Pb2(IO3)(PO4) (P21/c): calculated and measured properties

Volume: calculated: r²SCAN 15.09 Å³/atom | experiment: 15.01 Å³/atom (293 K, diffraction)